Computed values

Q: What does HSE06 hybrid DFT give for Al2In3P4Sb [Imm2] ([100] axis strained uniaxially by +0.8%)?
A: The lowest zone-center optical phonon frequency (negative if imaginary) is 47.84 cm⁻¹.

Task: estimate the r2SCAN meta-GGA result for CuInSO [C2/m].
Answer: average volume per atom 17 Å³/atom

Q: What does r2SCAN meta-GGA give for Ba2LaO6Ta [R-3]?
A: The mass per unit volume is 7.078 g cm⁻³, the average nearest-neighbour interatomic distance is 2.184 Å, the unit-cell parameter a is 6.156 Å, the c-axis length is 14.81 Å and the Ta-site bond length averaged over the 6 nearest neighbours is 2.002 Å.

Q: What does GFN1-xTB (tight binding) give for CdPb6Te7 [I4/mmm]?
A: The lowest zone-center optical phonon frequency (negative if imaginary) is 15.44 cm⁻¹.

Q: What does r2SCAN meta-GGA give for Ti3InN [Pmmm] (on the lattice of Zr3InN)?
A: The average nearest-neighbour interatomic distance is 2.353 Å and the Ti-site bond length averaged over the 2 nearest neighbours is 2.148 Å.

Task: estimate the PBEsol+D3(BJ) result for Mg2Si [Fm-3m] ((110) in-plane biaxial strain of +3%) (remark: without LO-TO splitting).
Answer: ω_max(Γ) 296 cm⁻¹
When unstrained Mg2Si (Fm-3m) is measured, the highest zone-centre phonon is 267 cm⁻¹ (at 300 K).

Q: What does r2SCAN meta-GGA give for Cd2HgSTe2 [Imm2] (remark: without LO-TO splitting)?
A: The ω_max(Γ) is 233 cm⁻¹.

Task: estimate the HSE06 hybrid DFT result for ordered AlAs0.2Sb0.8 [R3m] (under uniaxial strain of +3% in the [1-100] direction, other dimensions fixed).
Answer: calculated band gap 0.9 eV

Q: What does DFT (PBEsol) give for Al2CaTe4 [I422]?
A: The incompressibility is 31 GPa.

Q: What does r2SCAN meta-GGA give for Ti6AgGe [P-6m2] (on the lattice of Ti6AgSn)?
A: The average nearest-neighbour interatomic distance is 2.861 Å and the Ge-site bond length averaged over the 12 nearest neighbours is 2.894 Å.

Task: estimate the r2SCAN meta-GGA result for PbSiSn2 [C2].
Answer: Debye temperature from elastic constants 215.0 K

Q: What does r2SCAN meta-GGA give for ordered Sn0.4Ge0.2Si0.4 [R-3m] ((0001) in-plane biaxial strain of +1.6%)?
A: The (0001) out-of-plane strain is -0.677 %.

Q: What does r²SCAN+D3(BJ) give for B2C8HgP8 [P-3m1]?
A: The formation energy from the elements is 1.1 eV atom⁻¹.

Q: What does TASK give for AgKMgTe2 [I-4m2] (remark: doubtful)?
A: The directionally averaged hole effective mass (harmonic mean) is 0.781 m0.

Q: What does HSE06 hybrid DFT give for Ca2AuN [R3m]?
A: The calculated band gap is 1.0 eV.

Task: estimate the r2SCAN meta-GGA result for AgAu3Sc2 [P4mm].
Answer: lowest zone-center optical phonon frequency (negative if imaginary) 67.80 cm⁻¹

Q: What does r2SCAN meta-GGA give for Ag2Sb2O7 [C2/m] (remark: without LO-TO splitting)?
A: The ω_max(Γ) is 810 cm⁻¹.

Task: estimate the HISS result for Al2AsB2N2Sb [Cm] (at the lattice parameters of Ga2B2N2SbAs) (remark: doubtful).
Answer: calculated band gap 0.4 eV

Task: estimate the DFT (PBEsol) result for HLuOSe [P21/m].
Answer: formation energy from the elements -2.0 eV atom⁻¹

Q: What does PET-OMat-S (machine-learned potential) give for AsLa4PSb2 [P2/m] ([001] axis strained uniaxially by -1%)?
A: The average volume per atom is 32 Å³/atom.

Task: estimate the HSEsol result for SnP3 [Pmm2].
Answer: lowest zone-center optical phonon frequency (negative if imaginary) -208.5 cm⁻¹

Q: What does HSE06 hybrid DFT give for AsAuCu2Te4 [I-42m]?
A: The calculated band gap is 0.0 eV.

Task: estimate the r2SCAN meta-GGA result for chalcopyrite ZnSnN2 [I-42d].
Answer: average volume per atom 13 Å³/atom

Task: estimate the r2SCAN meta-GGA result for GeN2SiTa4 [P-6m2].
Answer: average volume per atom 14 Å³/atom

Task: estimate the r2SCAN meta-GGA result for CdMgPbSe4Zn [I-4] (under uniaxial strain of +2% in the [110] direction, other dimensions fixed).
Answer: average nearest-neighbour interatomic distance 2.578 Å, distance from selenium to the closest atom in its first coordination shell 2.475 Å and longest Se–X distance (X = first-shell neighbor) 2.970 Å

Task: estimate the MS-PBEl result for AuSi [Immm] (on the lattice of CuSi).
Answer: density of states within about 0.2 eV of the Fermi energy 0.179 states/eV per atom and ⟨vF⟩ 8.902 10⁵ m/s

Task: estimate the PET-OMat-S (machine-learned potential) result for AgAl4CuIr2 [P4mm].
Answer: average volume per atom 14 Å³/atom

Q: What does r2SCAN meta-GGA give for ordered Ga0.25Al0.75N [C2/m]?
A: The average volume per atom is 9 Å³/atom.

Q: What does HSE06+D3 give for Cl [P21/c] (at p = 1.5 GPa)?
A: The average volume per atom is 27 Å³/atom.
In experiments on Cl (Cmce) at ambient pressure, the volume is 28.35 Å³/atom (100 K, diffraction).

Q: What does DFT (PBEsol) give for LuO4Sr [Cm] (remark: doubtful: a missing or small moment may come from starting with too little spin, or none)?
A: The lowest zone-center optical phonon frequency (negative if imaginary) is 100.4 cm⁻¹.

Q: What does rVV10 give for F8Sn2Zr [C2/m] ((001) in-plane biaxial strain of -2.4%) (remark: without LO-TO splitting)?
A: The ω_max(Γ) is 574 cm⁻¹.

Task: estimate the HSE06 hybrid DFT result for Au2Cu [I4/mmm].
Answer: density of states within about 0.2 eV of the Fermi energy 0.197 states/eV per atom and ⟨vF⟩ 13.78 10⁵ m/s